When Na2MgZnAs2 (space group P-4m2, tetragonal) (-2% biaxial strain in the (001) plane) is calculated with DFT (PBEsol), the lowest zone-centre optic mode frequency (negative when imaginary) is 101.4 cm-1.

We ran rigid-ion Morse (force field) on SnO2 (space group P6_222, hexagonal) and found that its lowest zone-centre optic mode frequency (negative when imaginary) is 22.14 cm-1.

When Sc3B5N8 (space group P3m1, trigonal) (on the lattice of Al3B5N8) is calculated with PBE+D3(BJ), the density of states within about 0.4 eV of the Fermi energy is 0.261 states/eV per atom.

When In2NP (space group P3m1, trigonal) is calculated with DFT (PBE), the lowest zone-centre optic mode frequency (negative when imaginary) is 59.73 cm-1.

When FePdNi2 (space group P4/mmm) is calculated with EAM (force field), the K0 is 146 GPa.

We ran GW (G0W0 from PBE) on Ge2As2Te5 (space group P-3m1, trigonal) (+1.5% uniaxial strain along [11-20]) (remark: doubtful: the k-points may have missed a band edge, or a crossing of bands) and found that its calculated lowest direct bandgap is 0.447 eV.

We ran rVV10 on MoSTe (space group P3m1, trigonal) (-2% biaxial strain in the (0001) plane) and found that its E(ε) − E(0) is 10.39 meV atom⁻¹ and its mean in-plane stress (negative in compression) is -3.924 GPa.

When MnTe (space group P6_3/mmc, hexagonal) (+1% biaxial strain in the (11-20) plane) is calculated with DFT (PBEsol), the volume is 21.8 Å^3/atom. In experiments on unstrained MnTe (P63/mmc), the volume is 24.89 Å³/atom (diffraction).